Formula	Symmetry	Case	Method	Remark	Result	expt.
Pt4Ti3	I4/mmm	-0.8% [100] uniaxial strain	DFT-PBEsol	-	density of states within about 0.2 eV of the Fermi level 0.802 states/eV per atom; energy relative to the unstrained cell 0.167 meV/atom; uniaxial stress, positive in tension -0.409 GPa	-
ordered CdSe0.5Te0.5	P3m1	-	GAM	-	formation energy -0.45 eV/atom	-
Li2PtSc	P4/mmm	external pressure of 10 GPa	mBEEF	-	density of states within about 0.2 eV of the Fermi level 0.582 states/eV per atom; mean Fermi velocity 4.113 10⁵ m/s	-
CsMgBeBr5	P1	-	DFT (r2SCAN)	-	formation energy -1.70 eV/atom	-
Zn6TaSc2	P6/mmm	-	optB88-vdW	-	formation energy -0.23 eV/atom	-
AuPdAgLa	Pmmm	-	DFT-PBEsol	-	Poisson's ratio (Hill average) 0.433; longitudinal speed of sound in a polycrystal 3.204 km/s; transverse speed of sound in a polycrystal 1.103 km/s; elastic Debye temperature 136.9 K	-
calcium pyrovanadate (Ca2V2O7)	C2/m	-	DFT (r2SCAN)	-	calculated band gap 3.61 eV	Ca2V2O7 (P-1): band gap = 2.67 eV (powder, UV-visible absorption edge)
TiHfAl4O10	Amm2	-	DFT-PBEsol	-	volume 10.6 Å³/atom	-
D03 NdMg3	-	-	DFT (r2SCAN)	-	lowest optical phonon at the zone centre (negative if imaginary) 164.0 cm⁻¹	-
PbMn3	Pm-3m	-	HISS	not the ground state	density of states within about 0.2 eV of the Fermi level 0.388 states/eV per atom; spin polarisation near the Fermi level -33.22 %; shear modulus (Hill average) 25.73 GPa; Young's modulus (Hill average) 65.22 GPa; elastic constant C11 86.48 GPa; elastic constant C12 26.83 GPa	-
Mo3Ir	Pm-3n	+2% uniaxial strain along [111]	mBEEF	-	volume 15.0 Å³/atom	-
ordered Ta1.5Nb2.5Pt	Amm2	-	PET-MAD-S 1.6 (machine-learned potential)	-	volume 17.5 Å³/atom	-